Computed values

Calculations on the (11-20) facet of hexagonal Cu-Bi compound CuBi in P6_3/mmc (6.5 Å film) with PBE+D3 yield a workfunction of 4.4 eV.
Calculations on germanium replacing aluminum in tetragonal Co-Fe-Al compound Co2FeAl in P4/mmm (12.5% Ge) with RPBE yield a mean density of states in a window of roughly ±0.4 eV centred on E_F of 0.409 states/eV per atom, a spin polarization near the Fermi level of -2.76 %, a total magnetization of the cell of 41.31 μB and a maximum spin magnetic moment on a single atom of 2.886 μB.
Calculations on monoclinic ordered Sn0.5Ge0.5S0.5Se1.5 in Cm with r²SCAN+D3(BJ) yield a hole eff. mass (directional harmonic avg.) of 0.640 mₑ.
Calculations on indium replacing zirconium (8-fold site) in tetragonal GeO8Zr3 in I-42m (1 in 6) with PBEsol (remark: doubtful: the moment doesn't fit the electron count, so bands are partly filled on this k-mesh) yield a total magnetization of the cell of 0.715 μB and a maximum spin magnetic moment on a single atom of 0.054 μB.
With AM05, we obtain for a neutral bismuth-on-indium antisite in rhombohedral bismuth indate in R32 (30-atom cell) a computed largest E_g near the Fermi energy of 1.930 eV and a computed ε(lowest unoccupied) − ε(highest occupied) of 1.930 eV.
With PBE, we obtain for monoclinic AlInN4ScY in Pm (remark: doubtful: it includes the strain energy of another functional's geometry) an enthalpy of formation of -1.0 eV atom⁻¹.
Calculations on a neutral bromine-site vacancy in alpha-beryllium bromide (30-atom cell, Be-rich) with PBE+D3(BJ) yield a defect formation enthalpy ΔH_f of 2.2 eV.
With r²SCAN, we obtain for tetragonal niobium arsenide in I4_1md an average volume per atom of 18 Å^3/atom. As measured, NbAs (I41md) has a volume of 17.39 Å³/atom (diffraction).
Calculations on a neutral Mg vacancy in Mg2InGa3O8 in R-3m (28-atom cell, from the pure elements) with LDA (remark: doubtful: it includes the strain energy of another functional's geometry) yield a defect formation enthalpy ΔH_f of 9.4 eV.
With HSE06, we obtain for the (11-20) surface of CdHgTe2 in P3m1 (11.5 Å film) a VBM depth below vacuum of 5.6 eV.
Calculations on a 2D slab of rhombohedral bismuth(III) selenide in R-3m (2 layers) with LDA yield a cleavage energy of 0.3 J m-2.
Calculations on the (10-11) facet of rhombohedral Ni-Fe compound NiFe in R-3m (4.3 Å film) with r²SCAN yield a workfunction of 4.6 eV.
With PBE, we obtain for Fe2CoPd in P4/mmm a second-order elastic constant C12 of 89.05 GPa, a second-order elastic constant C13 of 150.9 GPa, a second-order elastic constant C33 of 240.6 GPa, a second-order elastic constant C44 of 94.43 GPa and a maximum spin magnetic moment on a single atom of 2.874 μB.
With PBEsol, we obtain for YSc3In2N6 in Pmmm an enthalpy of formation of -1.2 eV atom⁻¹.
With SevenNet-0 (machine-learned potential), we obtain for WMo in P2/m an average volume per atom of 16 Å^3/atom.
Calculations on a slab model of the (110) surface of boron phosphide (about 8 Å thick, with N for the outermost P) with PBE+D3 yield a computed minimum vertical band gap of 0.889 eV.
Calculations on bromine replacing sulfur in rocksalt scandium monosulfide in Fm-3m (1 in 16) with vdW-DF-cx (remark: doubtful: it includes the strain energy of another functional's geometry) yield an energy of substitution of 2.1 eV.
With MACE-MPA-0 (machine-learned potential), we obtain for the (100) surface of HfO2 in P42/nmc (5.4 Å film) a surface energy of 1.6 J m-2.
Calculations on the (001) surface of cubic RbBH4 in F-43m (17.4 Å film) with PBE yield a surface energy of 0.1 J m-2.
With PBEsol, we obtain for tin replacing indium in cubic hafnium indium nitride (Hf3InN4) in Pm-3m (1 in 4) a length of lattice vector a of 4.556 Å, an average distance from the impurity site to the 6 nearest atoms of 2.325 Å and a change in cell volume per atom of 0.600 %.
Calculations on a 2D slab of rhombohedral antimony sulfide in R-3m (1 layer) with PBE+D3 yield a CBM depth below vacuum of 5.1 eV.
Calculations on In substituting for Al in Ga3AlO6 in R3 (1 in 4) with PBE (remark: doubtful) yield an energy of substitution of 4.3 eV.
With PET-MAD-S 1.6 (machine-learned potential), we obtain for neutral nitrogen at an interstitial site in monoclinic Pt-Ni-Al compound PtNiAl3 in Cm (under -0.5% of biaxial strain in the (11-20) plane, 30-atom cell, from the pure elements) a defect formation enthalpy ΔH_f of 0.1 eV.
Calculations on the (110) facet of cubic Mg-Ni-Sn compound MgNi2Sn in Fm-3m (4.4 Å film) with MACE-MPA-0 (machine-learned potential) yield a surface energy of 0.9 J m-2.